DFT results

CdSnAs2 (cadmium tin arsenide) (R-3m), substitutional gallium on the tin site, sublattice concentration 1/7 | DFT-r2SCAN (remark: doubtful: it includes the strain energy of another functional's geometry) | substitution energy: 0.25 eV
(010)-oriented orthorhombic KCNS surface, d_slab = 9.9 Å | DFT-PBEsol | electron affinity: 1.80 eV
rutile magnesium fluoride, neutral fluorine monovacancy, 24-atom simulation cell, +1.5% equibiaxial strain parallel to (001) | PBE+D3 | computed widest gap near the Fermi level: 4.746 eV | computed gap between filled and empty levels: 0.480 eV; vs observed: undoped MgF2 (P42/mnm): optical gap 11.8 eV (single crystal)
Ni (nickel) | LDA (VWN) | magnetic moment: 0.61 μB per atom; vs observed: saturation moment per atom 0.604 μB (fcc)
stishovite (silica) (P4_2/mnm), (100) slab, d_slab = 8.4 Å | RPBE+D3 | electron affinity: 3.86 eV; vs observed: SiO2 (amorphous): electron affinity 0.9 eV (300 K, approximate)
GeBiSbTe4 (R3m), sheet, 1 layer | DFT (LDA) | cleavage energy: 0.28 J/m²
CsSnI3 (Pnma) | PET-OMat-S (machine-learned potential) | volume: 47.3 Å³ per atom; vs observed: volume 43.59 Å³/atom (300 K, diffraction)
Zr3GeSi2N8 (Pm) | DFT-PBEsol (remark: doubtful) | hole mass (harmonic mean over directions): 1.403 m_e
Ta3B2, (100) surface slab, approx. thickness 9 Å, Mo instead of the outermost Ta | DFT-PBEsol | density of states within about 0.2 eV of the Fermi level: 0.598 states/eV per atom
Ag, (0001) film, about 7 Å thick, with In for the outermost Ag | DFT-PBE (remark: doubtful) | density of states within about 0.2 eV of the Fermi level: 0.313 states/eV per atom
MgNiO2 (C2/m) | r²SCAN+rVV10 | largest spin moment on one atom: 1.669 μB
MgSnSb2 (R3m), substitutional copper on the magnesium site, x_Cu = 25% | DFT-r2SCAN | density of states within about 0.4 eV of the Fermi level: 0.252 states/eV per atom
ZrSn2Se5S, nanosheet | DFT-r2SCAN | electron effective mass: 0.56 electron masses
(11-20)-oriented ScCuS2 surface (P3m1), d_slab = 5.6 Å | DFT-PBE | ionization energy: 4.96 eV
β-tin Si (I41/amd), Pb substituting for Si, 1 in 32 | DFT-PBEsol | substitution energy: 1.15 eV
Sn5Ge3 (P-43m) | DFT-r2SCAN | lattice constant a: 6.243 Å
CdGa2GeN4 (I-4), biaxially strained by +1.5% in the (001) plane | DFT-PBEsol | lattice constant a: 4.660 Å | lattice constant c: 9.077 Å
ScAgP2S6 (P-31c) | r²SCAN+D3(BJ) | electron effective mass: 2.33 electron masses
Li2GeO3 (lithium metagermanate) (Cmc2_1), (100) slab, d_slab = 4.8 Å | WC | electron affinity: 2.14 eV
Fe3CoNi8 (Pmmm), substitutional gold on the nickel site (site 2 of 5), x_Au = 6.25% | DFT-PBE | lattice constant a: 3.561 Å | lattice constant b: 3.626 Å | lattice constant c: 10.62 Å | mean distance from the doped site to its 12 nearest neighbours: 2.579 Å | change in volume per atom: 3.090 %
L10 NiFe (P4/mmm) | WC | magnetic moment: 1.58 μB per atom; vs observed: Fe0.5Ni0.5 (alloy, Fm-3m): saturation moment per atom 1.56 μB (single crystal, 300 K, disordered, volume magnetization)
ZnPS3 (C2/m), nanosheet, 2 layers thick | HSE06@PBE | electron affinity: 3.43 eV
ordered Sn0.75Ge0.25O (I4mm), nanosheet, 2 layers thick | rev-vdW-DF2 (remark: doubtful) | electron affinity: 3.44 eV
Sb2SeTe2 (R3m), substitutional titanium on the antimony site (next to 3 Se and 3 Te), sublattice concentration 1/14 | PBE0 (remark: doubtful: the k-points may have missed a band edge, or a crossing of bands) | computed widest gap near the Fermi level: 1.402 eV | computed gap between filled and empty levels: 1.402 eV; vs observed: undoped Sb2SeTe2 (alloy, R-3m): band gap 0.38 eV (4.2 K, infrared transmission)
Hf2ZrNb2S10 (Cm), sheet, 2 layers | PBE+D3(BJ) | work function: 5.70 eV
TiCrB4 (P6/mmm) | SCAN | density of states within about 0.4 eV of the Fermi level: 0.316 states/eV per atom | spin polarisation near the Fermi level: 59.57 % | largest spin moment on one atom: 2.304 μB
MgSn2O3 (Cmc2_1) | PBE+D3(BJ) | lattice constant a: 3.345 Å | lattice constant b: 20.95 Å | lattice constant c: 5.793 Å | density: 5.067 g/cm³ | mean distance to the nearest neighbour: 2.074 Å | mean spacing of the layers: 10.48 Å
NiAs-type VP (P63/mmc), (10-10) surface, 13.6 Å film | MS2 | density of states within about 0.2 eV of the Fermi level: 0.829 states/eV per atom
(110)-oriented NaCl-type strontium sulfide surface, d_slab = 4.2 Å | DFT-PBEsol | computed smallest direct gap: 2.754 eV; vs observed: bulk SrS (NaCl structure, Fm-3m): smallest direct gap 4.83 eV (2 K, at X)
FePt2Ni (Pmmm) | DFT-PBE | magnetic moment: 1.02 μB per atom
Sb2Se3 (antimony selenide) (Pnma) | PBE+D3(BJ) | hole mass (harmonic mean over directions): 0.421 m_e
(100)-oriented Si3CGe2 surface (I-4m2), d_slab = 7.3 Å | DFT-PBE | density of states within about 0.2 eV of the Fermi level: 0.250 states/eV per atom